Simulation summary

Compound & Symmetry & Case & experiment & Functional & Result \\
\hline
Mg4RhPd2Au & R-3m & -1% uniaxial strain along [0001] & - & DFT-r2SCAN & lattice constant a 4.480 Å; lattice constant c 21.70 Å; density 8.056 g/cm³; mean distance to the nearest neighbour 2.669 Å; shortest distance from Rh to its first shell of neighbours 2.646 Å; longest distance from Rh to its first shell of neighbours 2.720 Å \\
Pt4S3Se5 & P3m1 & - & - & r²SCAN+D3(BJ) & lattice constant a 3.661 Å; lattice constant c 20.72 Å; density 8.780 g/cm³; mean distance to the nearest neighbour 2.459 Å; shortest distance from S to its first shell of neighbours 2.425 Å; longest distance from S to its first shell of neighbours 2.425 Å \\
MgRuGa & Cmcm & - & - & DFT-r2SCAN & lattice constant a 4.395 Å; lattice constant b 9.570 Å; lattice constant c 4.479 Å; density 6.879 g/cm³; mean distance to the nearest neighbour 2.539 Å \\
Gd$_{2}$MnFe$_{2}$ & Immm & pressurized to 7.5 GPa & - & DFT-PBEsol & lattice constant a 3.666 Å; lattice constant b 5.000 Å; lattice constant c 8.722 Å; density 9.996 g/cm³; mean distance to the nearest neighbour 2.463 Å; shortest distance from Gd to its first shell of neighbours 2.805 Å \\
orthorhombic lead chloride & - & - & a = 7.605 Å (compiled crystal data, on the paper's own axes), density 5.899 g/cm³ (273 K) & DFT-r2SCAN & lattice constant a 7.659 Å; lattice constant b 4.549 Å; lattice constant c 9.163 Å; density 5.785 g/cm³; mean distance to the nearest neighbour 2.857 Å; shortest distance from Pb to its first shell of neighbours 2.835 Å \\
MnGaSi & I4/mmm & - & - & DFT-r2SCAN & lattice constant a 2.941 Å; lattice constant c 18.32 Å; density 6.403 g/cm³; mean distance to the nearest neighbour 2.398 Å \\
NbV$_{2}$C & Cmcm & - & - & DFT-r2SCAN & lattice constant a 3.086 Å; lattice constant b 8.872 Å; lattice constant c 6.919 Å; density 7.250 g/cm³; mean distance to the nearest neighbour 2.246 Å \\
K$_{2}$Cd$_{2}$OSe$_{2}$ & C2/m & -3% biaxial strain parallel to (010) & - & DFT-HSE06 & lattice constant a 12.77 Å; lattice constant b 4.304 Å; lattice constant c 7.384 Å; density 4.575 g/cm³; mean distance to the nearest neighbour 2.472 Å; shortest distance from O to its first shell of neighbours 2.091 Å \\
PtAlSn & F-43m & - & - & DFT-r2SCAN & lattice constant a 6.166 Å; density 9.656 g/cm³; mean distance to the nearest neighbour 2.670 Å \\
Ca$_{2}$ZnNi$_{2}$ & Immm & -0.8% biaxial strain parallel to (100) & - & DFT-r2SCAN & lattice constant a 4.157 Å; lattice constant b 5.199 Å; lattice constant c 8.674 Å; density 4.657 g/cm³; mean distance to the nearest neighbour 2.658 Å; shortest distance from Zn to its first shell of neighbours 2.467 Å \\
Ba3HfZrTiO9 & P3m1 & +2% biaxial strain in the (0001) plane & - & DFT-HSE06 & lattice constant a 5.929 Å; lattice constant c 7.039 Å; density 6.768 g/cm³; mean distance to the nearest neighbour 2.213 Å; shortest distance from Ti to its first shell of neighbours 2.001 Å; longest distance from Ti to its first shell of neighbours 2.009 Å \\
TiAuIn & F-43m & - & - & DFT-r2SCAN & lattice constant a 6.294 Å; density 9.579 g/cm³; mean distance to the nearest neighbour 2.726 Å \\
YSeO$_{3}$F & P2$_{1}$/m & -0.75% uniaxial deformation along [100] & - & DFT-r2SCAN & lattice constant a 4.355 Å; lattice constant b 7.015 Å; lattice constant c 6.575 Å; density 3.898 g/cm³; mean distance to the nearest neighbour 1.853 Å; shortest distance from Y to its first shell of neighbours 2.171 Å \\
Mo$_{2}$RhPt & Pmmm & - & - & DFT-r2SCAN & lattice constant a 2.713 Å; lattice constant b 4.019 Å; lattice constant c 5.436 Å; density 13.73 g/cm³; mean distance to the nearest neighbour 2.664 Å \\
Ti4N & Pm-3m & - & - & DFT-r2SCAN & lattice constant a 4.158 Å; density 4.746 g/cm³; mean distance to the nearest neighbour 2.251 Å; mean distance from N to its 6 nearest neighbours 2.079 Å \\
ZnIn$_{4}$P$_{4}$S & R3m & - & - & DFT-r2SCAN & lattice constant a 4.128 Å; lattice constant c 50.21 Å; density 4.575 g/cm³; mean distance to the nearest neighbour 2.485 Å \\
PbZnTe$_{2}$ & Cm & - & - & rVV10 & lattice constant a 7.621 Å; lattice constant b 4.399 Å; lattice constant c 8.867 Å; density 6.154 g/cm³; mean distance to the nearest neighbour 2.810 Å; mean distance from Te to its 3 nearest neighbours 2.831 Å \\
PdAuZn & I4mm & +1.5% biaxial strain parallel to (001) & - & DFT-r2SCAN & lattice constant a 2.989 Å; lattice constant c 10.20 Å; density 13.43 g/cm³; mean distance to the nearest neighbour 2.620 Å; shortest distance from Pd to its first shell of neighbours 2.582 Å; longest distance from Pd to its first shell of neighbours 2.989 Å \\
CaLa$_{2}$TiO$_{6}$ & R3 & - & - & DFT-PBEsol & lattice constant a 5.783 Å; lattice constant c 13.94 Å; density 5.699 g/cm³; mean distance to the nearest neighbour 2.071 Å \\
ordered BeSnP$_{1.5}$As$_{0.5}$ & C2 & -2.4% biaxial strain parallel to (001) & - & DFT-r2SCAN & lattice constant a 11.95 Å; lattice constant b 5.328 Å; lattice constant c 5.522 Å; density 4.443 g/cm³; mean distance to the nearest neighbour 2.255 Å; shortest distance from As to its first shell of neighbours 2.262 Å \\
ZrAuAl & P63/mmc & -3% uniaxial strain along [11-20] & - & DFT-r2SCAN & lattice constant a 4.412 Å; lattice constant c 6.619 Å; density 9.551 g/cm³; mean distance to the nearest neighbour 2.672 Å; shortest distance from Au to its first shell of neighbours 2.512 Å; longest distance from Au to its first shell of neighbours 2.552 Å \\
Ag2InGaSe2Te2 & C2 & +3% biaxial strain in the (001) plane & - & DFT-HSE06 & lattice constant a 9.153 Å; lattice constant b 12.31 Å; lattice constant c 6.230 Å; density 5.513 g/cm³; mean distance to the nearest neighbour 2.605 Å; shortest distance from Se to its first shell of neighbours 2.473 Å \\
Be2Cd3STe4 & Imm2 & at 6 GPa & - & DFT-r2SCAN & lattice constant a 4.077 Å; lattice constant b 20.60 Å; lattice constant c 5.924 Å; density 5.993 g/cm³; mean distance to the nearest neighbour 2.372 Å; shortest distance from Cd to its first shell of neighbours 2.524 Å \\
hexagonal perovskite Ba$_{5}$Ta$_{4}$O$_{15}$ & - & +1% biaxial strain parallel to (0001) & unstrained Ba5Ta4O15 (5H, P-3m1): a = 5.776, c = 11.82 Å & DFT-r2SCAN & lattice constant a 5.858 Å; lattice constant c 11.76 Å; density 7.841 g/cm³; mean distance to the nearest neighbour 2.100 Å; shortest distance from Ba to its first shell of neighbours 2.688 Å; longest distance from Ba to its first shell of neighbours 3.009 Å \\
LiS8 & P-1 & at 4.5 GPa & - & rVV10 & lattice constant a 4.989 Å; lattice constant b 6.237 Å; lattice constant c 6.093 Å; density 2.563 g/cm³; mean distance to the nearest neighbour 1.973 Å; shortest distance from S to its first shell of neighbours 1.911 Å \\
Nb3Mo2Co & P4/mmm & - & - & DFT-r2SCAN & lattice constant a 3.192 Å; lattice constant c 9.350 Å; density 9.228 g/cm³; mean distance to the nearest neighbour 2.730 Å; mean distance from Co to its 14 nearest neighbours 2.894 Å \\
titanium monosilicide (TiSi) & Fm-3m & - & TiSi (orthorhombic, Pnma): density 4.34 g/cm³ (printed as specific gravity) & DFT-r2SCAN & lattice constant a 5.089 Å; density 3.828 g/cm³; mean distance to the nearest neighbour 2.544 Å; mean distance from Si to its 6 nearest neighbours 2.544 Å \\
mercury selenide (HgSe) & Pmmn & - & HgSe (F-43m): density 8.25 g/cm³ (300 K) & DFT-PBEsol & lattice constant a 4.348 Å; lattice constant b 13.61 Å; lattice constant c 6.425 Å; density 7.325 g/cm³; mean distance to the nearest neighbour 2.630 Å \\
Ca$_{3}$AsClBr$_{2}$ & P4/mmm & - & - & DFT-r2SCAN & lattice constant a 5.828 Å; lattice constant c 5.939 Å; density 3.214 g/cm³; mean distance to the nearest neighbour 2.914 Å \\
Zr$_{2}$Co$_{3}$Al & R-3m & - & - & DFT-r2SCAN & lattice constant a 5.043 Å; lattice constant c 11.58 Å; density 7.545 g/cm³; mean distance to the nearest neighbour 2.554 Å; mean distance from Zr to its 16 nearest neighbours 2.928 Å \\
CdPd$_{5}$As & P4/mmm & - & a = 3.976, c = 6.987 Å (powder XRD) & DFT-r2SCAN & lattice constant a 4.008 Å; lattice constant c 7.031 Å; density 10.58 g/cm³; mean distance to the nearest neighbour 2.589 Å \\
ordered Al$_{2}$As$_{0.5}$Sb$_{0.5}$Bi & P2/m & pressurized to 1.5 GPa & - & DFT-PBEsol & lattice constant a 6.754 Å; lattice constant b 3.867 Å; lattice constant c 7.233 Å; density 6.668 g/cm³; mean distance to the nearest neighbour 2.737 Å; shortest distance from Al to its first shell of neighbours 2.643 Å \\